CmSe2 in P4/nmm, #129, substitutional Br impurity at the Se site (8-fold site), 1 of 16 replaced | DFT (LDA) (remark: doubtful) | total magnetic moment per cell 55.3 μB
(1 0 0)-oriented Pd3Se2 surface in Cmcm, #63, film thickness 7.1 Å | r2SCAN+SOC (remark: doubtful: it includes the strain energy of another functional's geometry) | surface energy 0.61 J/m²
Ca5Ag4Zn, (101) film, parent-cubic {510} orientation, with a thickness of about 7 Å | DFT (r2SCAN) | density of electronic states g(E) within roughly 0.2 eV on either side of the Fermi level 0.601 states/eV per atom
TaCuZn2 in P4/mmm | MS1 | density of electronic states g(E) within roughly 0.2 eV on either side of the Fermi level 0.367 states/eV per atom | Fermi-surface average of v_F 6.826 10⁵ m/s
OsRuFe2P4 in Pm, #6 | DFT (r2SCAN) | mean Ru–neighbor distance (6 nearest neighbors) 2.417 Å | mean Os–neighbor distance (6 nearest neighbors) 2.426 Å
In7P2As2Sb3 in I-4m2, #119, substitutional S impurity at the Sb site (site 1 of 2), 1 of 6 replaced | DFT (r2SCAN) | lattice constant a 4.392 Å | unit-cell parameter c 43.67 Å | average distance from the dopant site to its 4 nearest neighbors 2.671 Å | volume change per atom -1.119 %
WMoPd4 in P4/mmm, #123 | hybrid DFT (HSE06) | density of electronic states g(E) within roughly 0.2 eV on either side of the Fermi level 0.650 states/eV per atom
TiV2WSi8 in P2, neutral Si vacancy (site 1 of 8), 36-atom cell | DFT (r2SCAN) | average displacement of first-nearest-neighbor atoms away from the defect site -0.046 Å | displacement d_max of the most displaced host atom 0.244 Å
Ta2Se in P4/nmm, #129 | r2SCAN+D3(BJ) | cell volume per atom 18.7 Å³ per atom [expt.: volume = 18.67 Å³/atom (diffraction)]
LiScSi2O6 clinopyroxene in C2/c, #15, substitutional S impurity at the O site (4-fold site), 1 of 24 replaced | hybrid DFT (HSE06) | calculated max. energy gap near E_F 5.816 eV | calculated energy separation between the highest filled and lowest empty states 5.816 eV
Ca2PdCuAl4 in Amm2, (010) surface, 8.3 Å film | r2SCAN+SOC | density of electronic states g(E) within roughly 0.2 eV on either side of the Fermi level 0.503 states/eV per atom
Be3ZnSe4 in P-43m, #215 | SG4 | calculated max. energy gap near E_F 2.486 eV | calculated energy separation between the highest filled and lowest empty states 2.486 eV
(1 1 0)-oriented LiTlSe2 surface in I-42d, #122, film thickness 6.3 Å | hybrid DFT (HSE06) | ⟨d_NN⟩ 2.531 Å | height difference between the highest and lowest nuclei in the film 4.496 Å | smallest interatomic separation 2.483 Å
Ag4CdGe2S7 in Cc, Se substituting for S (site 2 of 7), 1 in 14 | hybrid DFT (HSE06) | calculated max. energy gap near E_F 1.701 eV | calculated energy separation between the highest filled and lowest empty states 1.701 eV
Ca2TeCl2 in P-3m1, #164 | DFT (PBEsol) | lowest q = 0 optical phonon frequency ν_opt (minus sign if imaginary) 109.2 cm^-1
MgLaPt4Al2 in R-3m, Cd substituting for Al, 1 in 8 | MACE-MPA-0 (machine-learned potential) | ΔE_sub 1.41 eV